{"compound": "Ti2TaVSi4", "space_group": "Pmmm, No. 47", "system": "+2.4% axial strain in the [100] direction", "method": "PET-OMat-S (machine-learned potential)", "volume [Å3/atom]": 15}
{"compound": "TaBiSb2O10", "space_group": "Pm, No. 6", "method": "PBE", "volume [Å3/atom]": 15}
{"compound": "GaBNP", "space_group": "P3m1, No. 156", "method": "PBEsol", "volume [Å3/atom]": 12}
{"compound": "InAlP2", "space_group": "R3m", "system": "+1.2% uniaxial strain along [11-20]", "method": "r2SCAN", "volume [Å3/atom]": 23}
{"compound": "Sc10Ge3Si3", "space_group": "P-62m, No. 189", "method": "PBE", "volume [Å3/atom]": 20}
{"compound": "SrY2Si2", "space_group": "P4mm, No. 99", "system": "-2% axial strain in the [001] direction", "method": "SevenNet-0 (machine-learned potential)", "remark": "doubtful: it relaxed to a cell whose proportions differ from the given one's by over 8%", "volume [Å3/atom]": 36}
{"compound": "Sn2SeTe", "space_group": "R-3m", "method": "PBE", "volume [Å3/atom]": 30}
{"compound": "CdZn3S2Se2", "space_group": "P3m1, No. 156", "system": "at 8 GPa", "method": "Stillinger-Weber (force field)", "volume [Å3/atom]": 20}
{"compound": "Sc4In3N7", "space_group": "R-3m, No. 166", "system": "ordered, space group R-3m, 14% unlike pairs", "method": "PET-OMAD-S (machine-learned potential)", "volume [Å3/atom]": 12}
{"compound": "SrAl2Si2", "space_group": "P-3m1", "method": "PBEsol", "volume [Å3/atom]": 22}
{"compound": "CoNiSi4", "space_group": "P4/mmm", "system": "-2.4% biaxial strain in the (001) plane", "method": "PBE", "volume [Å3/atom]": 13}
{"compound": "bcc titanium", "method": "PBE", "volume [Å3/atom]": 17, "observed": "volume = 17.68 Å³/atom (298 K, diffraction)"}